DFT results

Within r2SCAN meta-GGA, K2BaTa2O7 (potassium barium tantalum oxide) in I4/mmm, No. 139 (external pressure of 16 GPa) (remark: without LO-TO splitting) is found to have a highest Γ-point phonon frequency of 886 cm⁻¹. Within optB86b-vdW, YTlSTe in R3m, No. 160 is found to have a cell volume per atom of 30 Å^3/atom. Mo2GeN in P63/mmc was studied in PBEsol+DMFT, where its largest persistent d-electron local moment in the paramagnet equals 0.241 μB, its highest instantaneous on-site magnetic moment of the d electrons equals 1.757 μB and its quasiparticle mass enhancement factor m*/mb equals 1.193. Within DFT-LDA, Zr8CoNi3 in P422 (remark: doubtful: it includes the strain energy of another functional's geometry) is found to have a formation energy per atom of -0.3 eV atom⁻¹. perovskite YRuO3 (+2.4% equibiaxial strain in (010)) was studied in MS-PBEl, where its magnetization M equals 0.2 Bohr magnetons per atom. Within BEEF-vdW, ScZrP2 in P4/mmm is found to have a mean ρ0 × λ over crystal directions of 13.98 10⁻¹⁶ Ω m², a product of resistivity and electron mean free path in the ab plane of 14.53 10⁻¹⁶ Ω m², a ρ0 × λ (∥ c) of 12.98 10⁻¹⁶ Ω m², a Poisson's ratio (Hill) of 0.238, an isotropic aggregate VP of 6.971 km/s and a vt (polycrystal) of 4.088 km/s. Within rVV10, HgSbO2F in P2_1/m, No. 11 is found to have a CBM effective mass of 1.12 mₑ. CuAuAg4 intermetallic in C2/m, No. 12 was studied in HISS (remark: without LO-TO splitting), where its highest Γ-point phonon frequency equals 172 cm⁻¹. Within SCAN, CaY2Cu intermetallic in P4/mmm, No. 123 is found to have a cell volume per atom of 29 Å^3/atom. Within DFT (PBEsol), Ba2TaSnO6 (barium tantalum tin oxide) in P4/mmm, No. 123 is found to have a formation energy per atom of -2.6 eV atom⁻¹. Within r2SCAN meta-GGA, YAu2Ge2 (yttrium gold germanide) in I4/mmm, No. 139 (external pressure of 3 GPa) is found to have a lowest zone-center optical phonon frequency (negative if imaginary) of 25.26 cm⁻¹. CoMoCu in P4/nmm was studied in AM05, where its electronic density of states near the Fermi level (within about 0.2 eV) equals 0.775 states/eV per atom. Within DFT (PBEsol), chalcopyrite ZnSiSb2 is found to have an elastic tensor component C33 of 85.30 GPa, an elastic tensor component C44 of 41.51 GPa, a highest phonon frequency at q = 0 for the cell used in the calculation of 337.3 cm⁻¹, a Poisson's ratio (Hill) of 0.262, an isotropic aggregate VP of 4.387 km/s and a vt (polycrystal) of 2.492 km/s. Within HSE06 hybrid DFT, Ga3P2Sb in P-4m2 (on the lattice of Al3P2Sb) (remark: without LO-TO splitting) is found to have a highest Γ-point phonon frequency of 365 cm⁻¹. Experiment gives Ga3P2Sb (alloy, F-43m) a highest zone-centre phonon of 335 cm⁻¹ (film, Raman scattering). Within MACE-MPA-0+D3(BJ) (machine-learned potential), calcium metagermanate in R-3, No. 148 is found to have a cell volume per atom of 12 Å^3/atom. Measurements on CaGeO3 (Pnma) find a volume of 10.32 Å³/atom (diffraction). white P in P-1 (at 1 GPa) was studied in DD-r2SCANH, where its theoretical band gap equals 3.8 eV. As measured, P (fibrous red phosphorus, P-1) at ambient pressure has a band gap of 1.9 eV.